Relaxed structures from a DFT study of interstitial Cl in Bi2Se3 (R-3m)

They can include metastable forms and reference structures, such as a clean host or a free molecule. Learned potentials proposed many of the starting structures, and made any amorphous part.

A periodic cell (Bi20ClSe30, charge -1), relaxed in r2SCAN+rVV10:
51
Lattice="-10.3616 3.5894 0 -4.1447 -4.7858 -9.76 -6.217 -5.9823 9.76" pbc="T T T"
Bi -12.392 -2.425 -7.862
Bi -8.323 -2.419 -7.922
Se -6.442 -3.717 -6.41
Se -12.184 -0.109 -6.359
Se -10.343 -3.605 -6.294
Se -14.506 -3.538 -6.305
Cl -4.142 -2.394 -4.886
Se -16.569 -4.826 -3.471
Se -12.404 -4.841 -3.505
Se -8.275 -4.802 -3.461
Se -10.397 -1.153 -3.453
Se -14.583 -1.447 -3.394
Se -6.457 -1.091 -3.407
Bi -4.177 -2.413 -2.109
Bi -18.656 -5.97 -1.932
Bi -14.477 -6.013 -1.944
Bi -10.343 -5.977 -1.92
Bi -12.447 -2.447 -1.909
Bi -8.371 -2.367 -1.893
Bi -6.256 -6.051 -1.849
Bi -10.321 1.221 -1.848
Se -16.602 -7.106 -0.059
Se -6.128 -3.535 -0.107
Se -4.157 -0.07 -0.086
Se -12.487 -0.034 -0.098
Se -14.465 -3.602 -0.043
Se -10.395 -3.578 0.035
Se -10.342 -10.7 0.077
Se -8.37 -7.234 0.1
Se -12.374 -7.147 0.091
Se -8.258 -0.073 0.051
Bi -8.244 -4.718 1.84
Bi -2.124 -1.244 1.839
Bi -16.49 -4.813 1.886
Bi -12.412 -4.734 1.902
Bi -14.519 -1.203 1.915
Bi -10.382 -1.168 1.937
Bi -6.203 -1.208 1.924
Bi -10.32 -8.358 2.106
Se -14.461 -6.028 3.445
Se -10.276 -5.732 3.387
Se -6.227 -5.967 3.453
Se -8.29 -2.354 3.463
Se -4.13 -2.432 3.477
Se -12.456 -2.339 3.497
Se -14.517 -3.574 6.287
Se -10.355 -3.642 6.298
Se -6.224 -3.551 6.277
Se -8.059 -7.053 6.401
Bi -12.468 -4.755 7.854
Bi -8.23 -4.739 7.913

A periodic cell (Bi20ClSe30, charge +1), relaxed in r2SCAN+rVV10:
51
Lattice="-10.3616 3.5894 0 -4.1447 -4.7858 -9.76 -6.217 -5.9823 9.76" pbc="T T T"
Bi -12.607 -2.35 -7.908
Bi -8.593 -2.494 -7.687
Cl -5.768 -3.082 -7.204
Se -12.384 0.082 -6.415
Se -14.557 -3.597 -6.261
Se -10.676 -3.59 -6.279
Se -7.138 -4.117 -5.35
Se -16.518 -4.773 -3.605
Se -14.327 -1.098 -3.607
Se -12.48 -4.762 -3.526
Se -10.301 -1.181 -3.535
Se -6.19 -1.198 -3.535
Se -8.318 -4.913 -3.429
Bi -5.972 -5.986 -2.09
Bi -18.686 -5.972 -2.044
Bi -14.538 -6.007 -2.024
Bi -12.35 -2.313 -1.981
Bi -4.101 -2.342 -1.964
Bi -10.337 1.268 -1.981
Bi -10.587 -6.045 -1.929
Bi -8.254 -2.339 -1.945
Se -8.04 -7.01 -0.268
Se -12.389 -7.141 -0.127
Se -14.429 -3.638 -0.116
Se -6.149 -3.547 -0.076
Se -16.524 -7.261 0.047
Se -10.343 -3.586 -0.046
Se -8.304 -0.042 -0.035
Se -4.159 0.004 0.036
Se -12.412 0.124 0.045
Bi -9.846 -8.116 1.503
Bi -16.435 -4.793 1.848
Bi -14.489 -1.289 1.823
Bi -12.362 -4.842 1.877
Bi -8.191 -4.697 1.853
Bi -10.416 -1.202 1.887
Bi -6.298 -1.231 1.867
Bi -2.311 -1.257 2.277
Se -10.221 -5.987 3.353
Se -6.186 -6.004 3.407
Se -12.438 -2.438 3.43
Se -14.48 -5.982 3.458
Se -4.324 -2.635 3.502
Se -8.312 -2.393 3.456
Se -8.256 -7.162 6.213
Se -14.472 -3.59 6.22
Se -10.381 -3.641 6.206
Se -6.293 -3.641 6.244
Bi -12.402 -4.796 7.804
Bi -8.331 -4.826 7.826
Se -6.173 -5.918 9.609

A periodic cell (Bi20ClSe30, atomic moments summing to 0.7 μB), relaxed in r2SCAN+rVV10 with forces of up to 0.25 eV/Å left:
51
Lattice="-10.3616 3.5894 0 -4.1447 -4.7858 -9.76 -6.217 -5.9823 9.76" pbc="T T T"
Bi -12.535 -2.327 -7.941
Bi -8.362 -2.526 -7.687
Cl -5.388 -2.804 -6.378
Se -12.34 0.086 -6.447
Se -14.559 -3.555 -6.301
Se -10.619 -3.55 -6.347
Se -7.434 -4.395 -5.746
Se -16.561 -4.811 -3.577
Se -14.396 -1.141 -3.624
Se -12.426 -4.834 -3.504
Se -10.324 -1.153 -3.542
Se -6.243 -1.202 -3.505
Se -8.479 -4.898 -3.295
Bi -6.092 -5.986 -2.06
Bi -18.65 -5.969 -2.006
Bi -14.523 -6.021 -1.998
Bi -4.118 -2.369 -2.021
Bi -12.403 -2.349 -2.014
Bi -10.365 1.251 -2.01
Bi -8.303 -2.347 -1.923
Bi -10.515 -6.034 -1.815
Se -8.014 -7.061 -0.182
Se -14.449 -3.652 -0.186
Se -10.431 -10.684 -0.069
Se -6.127 -3.526 -0.143
Se -12.406 0.01 -0.074
Se -12.546 -7.259 0.038
Se -16.556 -7.241 0.007
Se -10.38 -3.561 -0.016
Se -8.304 -0.022 -0.036
Se -4.169 -0.001 -0.048
Bi -9.994 -8.162 1.542
Bi -8.17 -4.666 1.836
Bi -14.485 -1.308 1.769
Bi -6.254 -1.181 1.839
Bi -16.427 -4.835 1.851
Bi -12.359 -4.839 1.888
Bi -10.398 -1.173 1.894
Bi -2.222 -1.256 2.016
Se -10.159 -5.856 3.325
Se -6.175 -5.988 3.378
Se -4.236 -2.632 3.357
Se -12.445 -2.413 3.411
Se -8.272 -2.351 3.433
Se -14.451 -6.013 3.486
Se -8.242 -7.151 6.183
Se -14.49 -3.567 6.227
Se -10.402 -3.641 6.202
Se -6.253 -3.582 6.282
Bi -12.42 -4.786 7.805
Bi -8.323 -4.8 7.793

A periodic cell (Bi20ClSe30, charge +1), relaxed in r2SCAN+rVV10:
51
Lattice="-10.3616 3.5894 0 -4.1447 -4.7858 -9.76 -6.217 -5.9823 9.76" pbc="T T T"
Bi -12.539 -2.171 -8.162
Bi -8.055 -2.259 -7.912
Se -6.074 -3.537 -6.339
Se -12.407 0.007 -6.326
Se -14.455 -3.69 -6.227
Se -12.008 -3.742 -6.037
Cl -9.369 -3.662 -6.037
Se -16.538 -4.712 -3.478
Se -14.476 -1.21 -3.478
Se -10.361 -1.234 -3.497
Se -6.196 -1.209 -3.498
Se -8.211 -4.844 -3.373
Se -12.416 -4.907 -3.294
Bi -18.65 -5.944 -2.005
Bi -4.127 -2.389 -1.95
Bi -10.379 1.186 -1.974
Bi -14.527 -5.991 -1.865
Bi -6.145 -5.99 -1.874
Bi -12.413 -2.392 -1.893
Bi -8.28 -2.362 -1.921
Bi -10.25 -6.01 -1.842
Se -12.405 -7.18 -0.02
Se -8.175 -7.246 -0.014
Se -10.316 -3.619 -0.005
Se -12.396 0.007 0.008
Se -8.296 0.01 -0.037
Se -4.107 0.009 0.049
Se -16.565 -7.21 0.052
Se -14.451 -3.598 0.052
Se -6.199 -3.43 0.121
Bi -2.179 -1.089 1.793
Bi -10.271 -8.321 1.916
Bi -8.246 -4.842 1.944
Bi -14.487 -1.167 1.95
Bi -10.358 -1.238 1.904
Bi -16.491 -4.765 1.976
Bi -12.374 -4.738 1.955
Bi -6.351 -1.201 1.997
Se -4.131 -2.348 3.44
Se -14.408 -5.958 3.517
Se -10.32 -5.979 3.51
Se -6.166 -5.969 3.524
Se -8.313 -2.52 3.49
Se -12.405 -2.361 3.496
Se -8.303 -7.216 6.221
Se -14.492 -3.611 6.237
Se -6.188 -3.571 6.228
Se -10.447 -3.522 6.231
Bi -8.311 -4.762 7.699
Bi -12.463 -4.772 7.759
Se -6.358 -5.876 9.585

A periodic cell (Bi20ClSe30, charge +1), relaxed in r2SCAN+rVV10 with forces of up to 0.25 eV/Å left:
51
Lattice="-10.3616 3.5894 0 -4.1447 -4.7858 -9.76 -6.217 -5.9823 9.76" pbc="T T T"
Bi -8.262 -2.381 -7.798
Bi -12.387 -2.406 -7.722
Se -6.171 -3.587 -6.257
Se -12.431 0.038 -6.256
Se -14.508 -3.604 -6.248
Se -10.319 -3.588 -6.234
Se -12.484 -4.828 -3.508
Se -8.33 -4.79 -3.527
Se -16.601 -4.663 -3.492
Se -14.523 -1.196 -3.535
Se -10.398 -1.223 -3.536
Se -6.255 -1.179 -3.473
Bi -14.629 -5.967 -1.972
Bi -6.242 -5.898 -1.959
Bi -12.468 -2.438 -2.005
Bi -8.335 -2.431 -1.974
Bi -4.162 -2.388 -1.994
Bi -10.392 -5.994 -1.936
Bi -18.551 -5.921 -1.856
Bi -10.429 1.074 -1.893
Bi -6.298 1.005 -1.635
Se -14.54 -3.699 -0.131
Se -6.25 -3.493 -0.061
Se -12.377 0.045 -0.112
Se -12.447 -7.207 -0.041
Se -8.285 -7.112 0.024
Se -10.38 -3.594 -0.028
Se -4.056 0.009 -0.04
Se -10.271 3.546 0.005
Se -16.539 -7.204 0.093
Se -8.392 -0.046 0.088
Bi -12.446 -4.823 1.847
Bi -14.594 -1.175 1.845
Bi -10.356 -8.346 1.92
Bi -16.582 -4.806 1.948
Bi -8.303 -4.758 1.899
Bi -10.362 -1.193 1.875
Bi -6.168 -1.176 1.892
Bi -2.02 -1.195 1.977
Se -12.545 -2.347 3.274
Se -8.231 -2.288 3.38
Se -14.484 -5.962 3.489
Se -10.376 -5.947 3.457
Se -6.188 -5.931 3.455
Se -4.129 -2.431 3.45
Cl -9.287 -3.677 5.914
Se -11.776 -3.416 6.037
Se -8.218 -7.213 6.279
Se -6.054 -3.648 6.327
Se -14.325 -3.473 6.298
Bi -8.025 -4.917 7.958

A periodic cell (Bi20ClSe30, charge -1), relaxed in r2SCAN+rVV10:
51
Lattice="-10.3616 3.5894 0 -4.1447 -4.7858 -9.76 -6.217 -5.9823 9.76" pbc="T T T"
Se -14.303 -1.283 -9.596
Bi -12.442 -2.422 -7.795
Bi -8.284 -2.396 -7.755
Se -12.461 -0.043 -6.269
Se -14.521 -3.562 -6.218
Se -6.184 -3.572 -6.231
Se -10.241 -3.592 -6.146
Se -2.111 -1.605 -3.572
Se -12.453 -4.813 -3.441
Se -14.56 -1.207 -3.38
Se -10.39 -1.212 -3.38
Se -6.241 -1.196 -3.413
Se -16.533 -4.756 -3.336
Se -8.304 -4.785 -3.349
Bi -18.702 -5.977 -1.908
Bi -10.401 -6.032 -1.887
Bi -12.469 -2.409 -1.865
Bi -4.173 -2.374 -1.856
Bi -14.503 -6.029 -1.847
Bi -6.237 -5.971 -1.8
Bi -8.319 -2.383 -1.818
Bi -10.389 1.203 -1.842
Se -8.314 -7.213 0.037
Se -16.57 -7.17 0.054
Se -14.503 -3.583 0.114
Se -10.415 -3.587 0.05
Se -6.265 -3.539 0.061
Se -12.479 -0.013 0.086
Se -8.324 -0.022 0.068
Se -4.308 -0.06 0.185
Se -12.425 -6.903 0.289
Bi -8.327 -4.771 1.842
Bi -10.382 -8.425 1.906
Bi -2.032 -1.152 1.91
Bi -16.615 -4.846 1.976
Bi -14.506 -1.105 1.996
Bi -6.151 -1.108 1.996
Bi -12.492 -4.77 2.052
Bi -10.441 -1.19 2.052
Se -10.328 -6.012 3.51
Se -6.282 -5.975 3.497
Se -4.044 -2.277 3.495
Se -14.567 -5.989 3.587
Se -8.39 -2.487 3.55
Se -12.545 -2.145 3.605
Bi -8.324 -4.759 5.732
Se -5.806 -3.377 6.041
Se -10.823 -3.394 6.126
Se -14.574 -3.632 6.353
Bi -12.454 -4.794 7.921
Cl -8.263 -4.627 8.239

A periodic cell (Bi38ClSe57, charge -1), relaxed in r2SCAN+rVV10:
96
Lattice="-4.1447 9.5717 -9.76 -14.5063 3.5894 0 -4.1447 11.9646 9.76" pbc="T T T"
Bi -16.549 12.023 -7.855
Bi -12.464 12.011 -7.863
Bi -8.33 12.001 -7.859
Se -4.195 7.215 -6.345
Se -14.499 10.83 -6.275
Se -10.443 10.815 -6.336
Se -6.238 10.758 -6.338
Se -16.553 14.339 -6.327
Se -8.313 14.339 -6.252
Se -12.405 14.367 -6.27
Bi -6.192 8.405 -4.099
Se -6.213 5.569 -3.688
Se -8.682 9.794 -3.719
Se -18.217 13.406 -3.699
Se -10.341 5.995 -3.517
Se -16.586 9.621 -3.469
Se -6.192 13.133 -3.483
Se -12.417 16.736 -3.485
Se -8.268 16.732 -3.488
Se -12.453 9.556 -3.446
Se -14.47 13.142 -3.431
Se -10.328 13.16 -3.434
Se -16.561 16.761 -3.436
Bi -12.421 4.811 -1.965
Bi -12.433 19.143 -1.956
Bi -8.274 4.829 -1.941
Bi -4.14 4.827 -1.903
Bi -14.52 8.391 -1.9
Bi -10.317 8.383 -1.926
Bi -12.421 11.938 -1.892
Bi -8.256 11.923 -1.917
Bi -16.593 11.98 -1.898
Bi -18.641 15.529 -1.912
Bi -10.336 15.547 -1.929
Bi -6.198 15.538 -1.91
Bi -14.49 15.553 -1.905
Bi -16.581 19.144 -1.9
Bi -8.279 19.145 -1.949
Cl -6.133 8.504 -1.6
Se -10.407 3.605 -0.043
Se -6.212 3.607 -0.018
Se -2.079 3.581 0.013
Se -12.441 7.176 -0.01
Se -10.321 10.72 -0.014
Se -14.481 10.763 0.035
Se -16.558 14.378 0.032
Se -12.416 14.355 0.018
Se -8.269 14.355 0.022
Se -18.644 17.973 0.037
Se -14.488 17.954 0.013
Se -10.368 17.954 -0.03
Se -20.736 21.515 -0.012
Se -16.574 21.561 -0.009
Se -12.465 21.554 -0.036
Se -8.377 7.107 0.083
Se -3.956 7.089 0.184
Se -6.183 11.005 0.218
Bi -10.367 20.356 1.751
Bi -14.422 6.013 1.946
Bi -10.281 6.028 1.89
Bi -6.203 6.008 1.911
Bi -8.251 9.565 1.913
Bi -4.137 9.57 1.933
Bi -10.344 13.105 1.912
Bi -12.424 16.703 1.906
Bi -8.27 16.71 1.929
Bi -14.566 20.373 1.894
Bi -12.416 9.538 1.99
Bi -16.585 9.57 1.971
Bi -14.508 13.135 1.958
Bi -6.204 13.145 2.007
Bi -16.585 16.758 1.952
Bi -18.702 20.366 1.97
Se -10.358 15.463 3.439
Se -12.42 19.168 3.415
Se -10.306 8.382 3.506
Se -6.194 8.373 3.496
Se -8.303 11.932 3.521
Se -16.562 11.974 3.527
Se -12.427 11.954 3.504
Se -18.607 15.546 3.536
Se -14.486 15.558 3.49
Se -16.588 19.171 3.495
Se -14.362 8.296 3.566
Se -6.234 15.738 3.574
Se -14.499 10.748 6.279
Se -10.376 10.768 6.267
Se -6.21 10.776 6.262
Se -16.569 14.361 6.254
Se -12.47 14.359 6.283
Se -8.261 14.388 6.293
Se -18.664 17.985 6.259
Bi -14.519 13.16 7.822
Bi -10.375 13.17 7.798
Bi -6.21 13.185 7.819
Se -18.628 15.557 9.718

A periodic cell (Bi38ClSe57, charge +1), relaxed in r2SCAN+rVV10:
96
Lattice="-4.1447 9.5717 -9.76 -14.5063 3.5894 0 -4.1447 11.9646 9.76" pbc="T T T"
Bi -8.337 11.887 -7.864
Bi -16.587 11.973 -7.79
Bi -12.449 11.975 -7.848
Se -6.283 10.638 -6.28
Se -14.495 10.786 -6.256
Se -10.386 10.758 -6.292
Se -16.626 14.352 -6.279
Se -12.416 14.382 -6.316
Se -4.145 7.174 -6.247
Se -8.313 14.204 -6.218
Se -10.377 5.987 -3.481
Se -6.258 5.985 -3.55
Se -16.568 9.573 -3.518
Se -12.431 9.573 -3.501
Se -8.395 9.642 -3.532
Se -4.119 9.609 -3.515
Se -14.47 13.17 -3.507
Se -10.351 13.166 -3.485
Se -12.411 16.714 -3.486
Se -8.25 16.769 -3.466
Se -16.495 16.686 -3.368
Se -6.184 13.083 -3.288
Bi -8.292 4.77 -1.953
Bi -4.177 4.798 -1.997
Bi -10.409 8.396 -1.972
Bi -6.255 8.412 -2.049
Bi -16.569 11.985 -2.009
Bi -12.395 12.004 -1.977
Bi -12.431 4.807 -1.897
Bi -14.525 8.354 -1.938
Bi -8.279 11.948 -1.867
Bi -14.443 15.542 -1.864
Bi -10.345 15.562 -1.916
Bi -6.177 15.567 -1.855
Bi -16.546 19.134 -1.919
Bi -12.409 19.128 -1.945
Bi -8.276 19.123 -1.941
Bi -18.576 15.514 -1.8
Se -4.313 7.298 -0.178
Se -2.109 3.609 -0.062
Se -10.368 3.597 0
Se -6.206 3.589 -0.019
Se -12.459 7.191 0.026
Se -8.254 7.172 0.025
Se -14.467 10.754 0.037
Se -10.331 10.769 0.036
Se -6.209 10.772 -0.011
Se -16.512 14.319 0.046
Se -12.36 14.321 0.039
Se -8.271 14.363 0.035
Se -14.478 17.927 0.021
Se -10.351 17.912 -0.006
Se -18.615 17.952 0.033
Se -20.709 21.541 0.019
Se -16.569 21.535 -0.001
Se -12.438 21.49 -0.033
Se -14.534 3.723 0.114
Bi -16.68 9.821 1.558
Bi -6.314 6.052 1.792
Bi -10.41 5.985 1.934
Bi -4.131 9.634 1.943
Bi -12.201 9.651 1.873
Bi -6.202 13.176 1.948
Bi -14.517 20.321 1.923
Bi -10.384 20.264 1.94
Bi -14.647 5.95 1.966
Bi -8.2 9.602 1.971
Bi -14.449 13.187 1.979
Bi -10.31 13.2 1.991
Bi -12.417 16.741 1.951
Bi -8.27 16.749 1.95
Bi -16.551 16.751 1.959
Bi -18.639 20.35 1.953
Se -16.579 11.982 3.427
Se -10.229 8.396 3.477
Se -6.174 8.352 3.485
Se -12.37 11.97 3.521
Se -8.235 11.97 3.538
Se -18.635 15.564 3.515
Se -14.482 15.561 3.53
Se -10.336 15.572 3.532
Se -6.198 15.559 3.509
Se -16.569 19.142 3.506
Se -12.457 19.125 3.507
Se -1.729 4.627 3.675
Cl -13.591 8.261 3.715
Se -8.294 14.352 6.244
Se -14.495 10.74 6.29
Se -10.343 10.748 6.263
Se -6.191 10.755 6.277
Se -12.436 14.35 6.262
Se -16.579 14.364 6.296
Se -18.645 17.948 6.271
Bi -14.499 13.149 7.828
Bi -10.358 13.141 7.812
Bi -6.232 13.181 7.809

A periodic cell (Bi38ClSe57, atomic moments summing to 0.7 μB), relaxed in r2SCAN+rVV10:
96
Lattice="-4.1447 9.5717 -9.76 -14.5063 3.5894 0 -4.1447 11.9646 9.76" pbc="T T T"
Bi -16.634 11.86 -7.88
Bi -12.454 11.978 -7.805
Bi -8.326 11.964 -7.826
Se -16.645 14.206 -6.363
Se -4.174 7.142 -6.28
Se -14.533 10.771 -6.266
Se -10.389 10.778 -6.258
Se -6.246 10.752 -6.285
Se -8.336 14.349 -6.264
Se -12.493 14.391 -6.275
Se -10.373 5.976 -3.503
Se -6.246 5.985 -3.504
Se -16.618 9.583 -3.511
Se -12.452 9.572 -3.495
Se -8.325 9.571 -3.501
Se -4.166 9.584 -3.487
Se -10.371 13.14 -3.477
Se -6.21 13.097 -3.479
Se -14.498 13.162 -3.465
Se -8.294 16.701 -3.498
Se -12.389 16.682 -3.401
Se -16.588 16.724 -3.313
Bi -14.532 8.359 -1.969
Bi -6.228 8.373 -1.958
Bi -6.206 15.519 -1.957
Bi -8.294 19.104 -1.964
Bi -8.314 4.791 -1.936
Bi -4.163 4.801 -1.946
Bi -10.382 8.368 -1.932
Bi -12.435 11.941 -1.915
Bi -8.301 11.944 -1.938
Bi -16.593 11.966 -1.948
Bi -18.641 15.544 -1.87
Bi -10.34 15.516 -1.886
Bi -12.435 19.143 -1.921
Bi -14.465 15.517 -1.838
Bi -16.587 19.174 -1.835
Se -10.393 3.484 -0.081
Se -12.493 7.138 -0.082
Se -20.729 21.456 -0.051
Se -2.106 3.572 -0.022
Se -6.241 3.652 0.046
Se -8.334 7.202 0.032
Se -4.206 7.205 -0.036
Se -10.368 10.721 0.044
Se -14.568 10.761 -0.029
Se -6.173 10.787 0.014
Se -16.526 14.344 0.02
Se -12.403 14.32 0.047
Se -8.257 14.318 0.024
Se -10.363 17.934 0.004
Se -18.608 17.965 0.004
Se -14.478 17.952 0.032
Se -12.436 21.532 0.008
Se -16.593 21.563 0.033
Bi -10.433 5.831 1.807
Bi -14.57 5.927 1.877
Bi -6.25 6.001 1.931
Bi -12.57 9.516 1.872
Bi -16.675 9.559 1.898
Bi -4.05 9.571 1.942
Bi -8.062 9.698 1.856
Bi -10.332 13.125 1.949
Bi -6.147 13.246 1.937
Bi -8.307 16.717 1.921
Bi -14.516 20.337 1.946
Bi -10.389 20.317 1.924
Bi -14.469 13.118 1.97
Bi -16.556 16.736 1.956
Bi -12.43 16.732 1.956
Bi -18.644 20.352 1.95
Se -14.666 8.36 3.417
Se -8.151 12.082 3.449
Se -6.081 8.416 3.455
Se -16.552 11.923 3.508
Se -12.408 11.883 3.501
Se -14.492 15.527 3.513
Se -10.356 15.533 3.502
Se -18.615 15.554 3.507
Se -6.209 15.593 3.514
Se -16.58 19.142 3.506
Se -12.445 19.137 3.502
Se -11.421 7.665 3.608
Cl -9.285 9.146 4.108
Se -16.591 14.308 6.226
Se -18.675 17.933 6.235
Se -14.483 10.694 6.253
Se -6.225 10.746 6.256
Se -12.431 14.365 6.273
Se -8.316 14.362 6.278
Se -10.398 10.876 6.402
Bi -14.516 13.124 7.776
Bi -6.239 13.146 7.799
Bi -16.602 16.72 7.778
Bi -10.381 13.213 7.901
Se -4.167 11.935 9.729

A periodic cell (Bi20ClSe30, charge -1), relaxed in r2SCAN+rVV10 with forces of up to 0.12 eV/Å left:
51
Lattice="-10.3616 3.5894 0 -4.1447 -4.7858 -9.76 -6.217 -5.9823 9.76" pbc="T T T"
Se -4.236 -4.812 -9.607
Bi -12.47 -2.371 -7.874
Bi -8.314 -2.284 -7.831
Bi -6.268 -5.693 -7.379
Se -10.369 -3.573 -6.274
Se -14.413 -3.588 -6.165
Se -12.448 -0.014 -6.24
Se -6.321 -3.142 -6.103
Bi -12.376 -2.209 -3.925
Se -4.698 -4.661 -3.762
Se -9.693 -1.061 -3.806
Se -12.46 -5.015 -3.448
Se -16.636 -4.833 -3.383
Se -8.338 -4.807 -3.388
Se -6.044 -1.178 -3.275
Bi -10.433 0.874 -1.972
Bi -6.239 -6.023 -1.853
Bi -3.972 -2.704 -1.918
Bi -8.188 -2.404 -1.851
Bi -18.717 -6.054 -1.813
Bi -14.532 -5.956 -1.817
Bi -10.37 -5.962 -1.826
Se -12.363 -1.268 -1.45
Se -12.448 -7.187 0.067
Se -8.313 -7.173 0.062
Se -16.621 -7.093 0.074
Se -14.545 -3.552 0.105
Se -10.218 -3.599 0.082
Se -6.12 -3.601 0.071
Se -8.286 -0.033 0.086
Se -4.045 -0.041 0.226
Cl -12.401 0.516 0.801
Bi -8.312 -4.776 1.904
Bi -16.461 -4.661 1.903
Bi -12.374 -4.716 1.889
Bi -10.381 -8.322 2.004
Bi -10.311 -1.238 2.032
Bi -6.197 -1.21 1.972
Bi -14.511 -1.173 2.141
Se -14.415 -5.827 3.433
Se -10.342 -5.91 3.517
Se -8.31 -2.412 3.525
Se -6.134 -5.952 3.599
Se -12.379 -2.4 3.584
Se -4.232 -2.35 3.703
Se -8.244 -7.251 6.308
Se -14.453 -3.634 6.433
Se -10.358 -3.6 6.412
Se -6.263 -3.629 6.4
Bi -8.297 -4.86 7.926
Bi -12.396 -4.8 7.974

A periodic cell (Bi20ClSe30, charge -1), relaxed in r2SCAN+rVV10 with forces of up to 0.19 eV/Å left:
51
Lattice="-10.3616 3.5894 0 -4.1447 -4.7858 -9.76 -6.217 -5.9823 9.76" pbc="T T T"
Bi -12.433 -2.403 -7.794
Bi -8.277 -2.385 -7.758
Se -14.528 -3.573 -6.273
Se -6.188 -3.563 -6.247
Se -10.373 -3.546 -6.219
Se -12.393 -0.045 -6.233
Se -6.179 -1.266 -3.469
Se -8.258 -4.86 -3.406
Se -12.411 -4.784 -3.424
Se -14.488 -1.173 -3.433
Se -10.332 -1.25 -3.436
Se -16.311 -4.681 -3.301
Bi -18.65 -6.024 -1.986
Bi -10.366 -5.984 -1.853
Bi -12.41 -2.386 -1.885
Bi -8.239 -2.442 -1.889
Bi -4.107 -2.39 -1.88
Bi -6.127 -5.955 -1.795
Bi -14.426 -5.948 -1.792
Bi -10.392 1.132 -1.849
Se -16.623 -7.222 -0.056
Se -20.599 -7.128 -0.075
Se -8.27 -7.245 -0.012
Se -10.357 -3.538 -0.001
Se -8.258 0.005 -0.027
Se -12.378 -7.275 0.111
Se -6.149 -3.563 0.132
Se -14.457 -3.523 0.138
Se -12.478 -0.05 0.122
Se -4.188 0.023 0.056
Bi -2.01 -1.122 1.847
Bi -16.592 -4.845 1.897
Bi -12.368 -4.833 1.943
Bi -8.286 -4.811 1.896
Bi -10.26 -1.227 1.929
Bi -6.195 -1.133 1.91
Bi -10.315 -8.383 1.978
Bi -14.447 -1.187 2.199
Se -6.398 -6.127 3.412
Se -4.049 -2.088 3.385
Se -10.316 -6.003 3.517
Se -14.474 -5.948 3.512
Se -12.168 -2.522 3.451
Se -8.22 -2.433 3.494
Cl -14.471 -1.064 4.882
Se -8.284 -7.188 6.324
Se -10.367 -3.533 6.343
Se -14.558 -3.781 6.377
Se -6.428 -3.513 6.396
Bi -12.431 -4.844 7.858
Bi -8.358 -4.751 7.903

A periodic cell (Bi20ClSe30, charge +1), relaxed in r2SCAN+rVV10:
51
Lattice="-10.3616 3.5894 0 -4.1447 -4.7858 -9.76 -6.217 -5.9823 9.76" pbc="T T T"
Bi -8.247 -2.395 -7.854
Bi -12.421 -2.401 -7.774
Se -10.356 -3.547 -6.289
Se -6.165 -3.511 -6.294
Se -12.447 0.014 -6.3
Se -14.449 -3.554 -6.207
Se -16.551 -4.738 -3.501
Se -8.314 -4.74 -3.491
Se -14.468 -1.177 -3.496
Se -10.32 -1.223 -3.475
Se -6.038 -1.227 -3.475
Se -12.394 -4.633 -3.438
Bi -18.644 -5.971 -1.99
Bi -10.387 -6.03 -1.972
Bi -6.242 -5.933 -1.982
Bi -4.041 -2.45 -1.867
Bi -12.409 -2.303 -1.911
Bi -10.335 1.151 -1.894
Bi -14.476 -5.705 -1.807
Bi -8.402 -2.46 -1.795
Bi -6.419 1.167 -1.589
Se -12.441 -7.171 -0.054
Se -8.239 -7.196 -0.075
Se -16.525 -7.168 -0.046
Se -10.291 -3.571 -0.04
Se -6.146 -3.557 -0.017
Se -14.505 -3.49 0.033
Se -4.066 -0.002 0.038
Se -12.376 -0.004 0.15
Se -8.421 -0.117 0.185
Bi -10.355 -8.396 1.79
Bi -8.174 -4.793 1.827
Bi -12.467 -4.794 1.933
Bi -6.169 -1.213 1.925
Bi -16.59 -4.765 1.965
Bi -2.052 -1.178 1.989
Bi -14.445 -1.158 2.057
Bi -10.358 -1.215 2.07
Se -10.273 -6.017 3.257
Se -8.147 -2.443 3.434
Se -14.467 -5.968 3.486
Se -6.221 -6.005 3.509
Se -12.477 -2.454 3.589
Se -4.105 -2.333 3.563
Se -11.009 -5.121 6.059
Cl -9.783 -2.785 6.103
Se -6.205 -3.65 6.248
Se -8.179 -7.314 6.275
Se -14.489 -3.681 6.348
Bi -8.316 -4.915 7.766
Se -6.315 -5.956 9.612

A periodic cell (Bi20ClSe30, charge +1), relaxed in r2SCAN+rVV10 with forces of up to 0.12 eV/Å left:
51
Lattice="-10.3616 3.5894 0 -4.1447 -4.7858 -9.76 -6.217 -5.9823 9.76" pbc="T T T"
Se -14.302 -1.169 -9.471
Bi -12.485 -2.534 -7.771
Bi -8.325 -2.386 -7.693
Se -14.554 -3.578 -6.176
Se -6.213 -3.523 -6.18
Se -10.288 -3.587 -6.087
Se -12.442 0.204 -5.995
Se -2.075 -1.915 -4.088
Se -12.475 -4.76 -3.391
Se -8.321 -4.738 -3.351
Se -14.603 -1.225 -3.396
Se -10.321 -1.212 -3.375
Se -6.217 -1.154 -3.417
Se -16.589 -4.76 -3.336
Bi -4.162 -2.42 -1.957
Bi -12.47 -2.358 -1.869
Bi -8.264 -2.403 -1.852
Bi -10.348 1.192 -1.934
Bi -18.7 -5.986 -1.8
Bi -10.462 -5.963 -1.794
Bi -6.293 -5.976 -1.816
Bi -14.531 -5.93 -1.783
Se -6.135 -3.463 -0.009
Se -12.432 -7.182 0.12
Se -8.318 -7.176 0.081
Se -16.599 -7.123 0.118
Se -14.547 -3.528 0.123
Se -10.402 -3.494 0.056
Se -12.442 0.041 0.092
Se -8.373 0.151 0.106
Se -4.313 -0.008 0.289
Bi -8.316 -4.729 1.774
Bi -10.447 -8.341 1.945
Bi -12.525 -4.79 1.923
Bi -2.033 -1.1 1.948
Bi -16.552 -4.731 2.027
Bi -14.459 -1.051 1.971
Bi -10.493 -1.203 2.084
Bi -6.093 -1.096 2.084
Se -10.349 -5.86 3.436
Se -6.24 -5.862 3.466
Se -14.512 -5.9 3.594
Se -8.372 -2.469 3.569
Se -12.55 -2.32 3.562
Se -4.042 -2.285 3.574
Bi -8.319 -4.67 5.514
Se -5.97 -3.353 6.245
Se -10.668 -3.336 6.259
Se -14.498 -3.6 6.398
Cl -8.364 -5.918 7.841
Bi -12.369 -4.765 7.97
